Calculated properties

Calculations on rhombohedral Gd₃MgO (space group No. 166) with HSE06 yield a calculated band gap of 0.00 eV.

With WC, we obtain for trigonal CuPd₂Pt₃ (space group No. 164) (at 3 GPa) a density of states within about 0.2 eV of the Fermi level of 1.528 states/eV per atom.

With HLE17, we obtain for NiAs-type magnesium telluride (space group No. 194) (-1% uniaxial strain along [1-100]) a hole mass (harmonic mean over directions) of 0.489 m_e.

Calculations on tetragonal Fe₂TiScC (space group No. 123) with HSE06 yield a calculated band gap of 0.00 eV.

With r2SCAN, we obtain for rhombohedral CrFrSe₂ (space group No. 166) a volume of 27.3 Å³/atom.

Calculations on hexagonal FeLiSe₂ (space group No. 186) with PBEsol yield a density of 5.642 g/cm³, a mean distance to the nearest neighbour of 2.458 Å, a lattice constant a of 3.554 Å, a lattice constant c of 11.88 Å and a shortest distance from Fe to another atom of 2.392 Å.

Calculations on monoclinic TiCuTlS₃ (space group No. 11) with PBEsol yield a volume of 19.7 Å³/atom.

With rev-vdW-DF2, we obtain for monoclinic Se₃S₂ (space group No. 9) a mean electron effective mass of 0.70 m_e.

With r2SCAN+SOC, we obtain for Ga2TeS (space group P4/mmm) a density of states within about 0.2 eV of the Fermi level of 0.328 states/eV per atom.

With TM, we obtain for SrZrSb (space group I4/mmm) (+3.6% biaxial strain in the (001) plane) a volume of 30.2 Å³/atom.

Calculations on orthorhombic AgMg₂Sr (space group No. 63) with LAK (remark: doubtful: the k-mesh, or the interpolation on it, may be too coarse) yield a density of states within about 0.2 eV of the Fermi level of 0.480 states/eV per atom.

With optB88-vdW, we obtain for rhombohedral ordered GeS₀.₅Te₀.₅ (space group No. 160) (+1.5% biaxial strain in the (0001) plane, other dimensions held) an energy relative to the unstrained cell of 4.021 meV/atom and a mean in-plane stress, positive in tension of 1.615 GPa.

Calculations on rhombohedral ordered Hg₀.₄Zn₀.₆S (space group No. 160) (-3% uniaxial strain along [1-100]) with PBEsol yield a volume of 21.4 Å³/atom.

Calculations on orthorhombic CoLiCl₃ (space group No. 36) (spins alternating (001) planes) with r2SCAN+D3(BJ) yield a density of 2.720 g/cm³ and a mean distance to the nearest neighbour of 2.282 Å.

Calculations on cubic RuY (space group No. 221) with r2SCAN yield a density of states within about 0.2 eV of the Fermi level of 0.676 states/eV per atom and a mean Fermi velocity of 6.902 10⁵ m/s.

With r2SCAN+D3(BJ), we obtain for monoclinic ordered Ti₀.₇₅Zr₀.₂₅S₀.₇₅Se₁.₂₅ (space group No. 8) (at 4 GPa) a volume of 19.9 Å³/atom.

With SevenNet-0 (machine-learned potential), we obtain for AuInTeSe (space group P4mm) a volume of 26.1 Å³/atom.

Calculations on monoclinic Cu₂SiSe₃ (space group No. 8) (Cm order with 50% unlike pairs) with AM05 (remark: doubtful: it includes the strain energy of another functional's geometry) yield an energy relative to the Imm2 order of 90.09 meV/atom.

With SCAN+rVV10, we obtain for tetragonal Ag₅ScAs (space group No. 123) a density of states within about 0.2 eV of the Fermi level of 0.485 states/eV per atom.

With PBEsol, we obtain for tetragonal Pd₆FeHf (space group No. 123) (-2.4% biaxial strain in the (001) plane, other dimensions held) a net magnetic moment of 0.54 μB/atom.

With r2SCAN, we obtain for orthorhombic AuLaO₂ (space group No. 58) (+1.5% biaxial strain in the (010) plane) a calculated band gap of 2.73 eV.

With HSE06, we obtain for orthorhombic AlCoRuMo (space group No. 47) a net magnetic moment of 0.50 μB/atom.

Calculations on Ga2CrTeO8 (space group Cmmm) (+2.4% biaxial strain in the (001) plane, other dimensions held) with TM yield a calculated band gap of 0.26 eV.

Calculations on orthorhombic BiIn₄Ag₂SbTe₄ (space group No. 21) with r2SCAN yield a volume of 35.1 Å³/atom.

With rMS-RPBEl, we obtain for monoclinic Bi₂Cd₂O₇ (space group No. 12) an onset of strong absorption (10 per μm) of 1.530 eV, a reflectance at 589 nm of 26.51 %, a refractive index at 589 nm of 2.437, an extinction coefficient at 589 nm of 1.204, a refractive index at 193 nm of 1.778 and an extinction coefficient at 193 nm of 0.833.

In experiments on C22H18B2 (P21/c) at ambient pressure, the volume is 9.31 Å³/atom (108 K, diffraction). Calculations on C22H18B2 (space group P21/c) (at 2 GPa) with r2SCAN+D4 yield a volume of 8.1 Å³/atom.

With LDA, we obtain for trigonal ordered Ga₀.₇₅Al₀.₂₅Se₀.₅S₀.₅ (space group No. 156) (-1.2% uniaxial strain along [1-100]) a calculated band gap of 1.29 eV.

With PBEsol, we obtain for trigonal Ca₃STe₂ (space group No. 164) a hole mass (harmonic mean over directions) of 0.344 m_e, a shear modulus (Hill average) of 29.30 GPa, a Young's modulus (Hill average) of 72.51 GPa, an elastic constant C11 of 81.59 GPa and an elastic constant C12 of 25.11 GPa.

With r2SCAN, we obtain for orthorhombic Ga₆AsSb₅ (space group No. 21) a volume of 27.8 Å³/atom.

With PET-MAD-S 1.6 (machine-learned potential), we obtain for HfTaZr (space group Imma) a lowest optical phonon at the zone centre (negative if imaginary) of -33.19 cm⁻¹.

With mBEEF, we obtain for trigonal RuFeHfSr₃O₉ (space group No. 156) (remark: doubtful: it includes the strain energy of another functional's geometry) a formation energy of -2.63 eV/atom.

With HSE06, we obtain for tetragonal CuIr₃Hf₂Si₄ (space group No. 115) a bulk modulus of 208 GPa.